Simulation summary

## NbMoN2 (P-6m2)
PET-MAD-S 1.6 (machine-learned potential) results
cell volume per atom: 10 A^3/atom

## InGaN2 (P-4m2)
AM05 results
cell volume per atom: 13 A^3/atom

## Ge2Sb4Se3Te5 (Cm)
rev-vdW-DF2 results
cell volume per atom: 29 A^3/atom

## MgAg (R-3m)
EAM (force field) results
remark: doubtful: it relaxed to a cell whose proportions differ from the given one's by over 8%
cell volume per atom: 19 A^3/atom
experimental value: MgAg (Pm-3m): volume 18.16 Å³/atom (diffraction)

## Te5Se (C2)
LDA results
cell volume per atom: 30 A^3/atom

## Al (Fm-3m)
r2SCAN results
cell volume per atom: 16 A^3/atom
experimental value: volume 16.41 Å³/atom (diffraction)

## TiMo2S4 (C2/m)
PBEsol results
cell volume per atom: 16 A^3/atom

## NiTeSe (P3m1)
revPBE results
cell volume per atom: 22 A^3/atom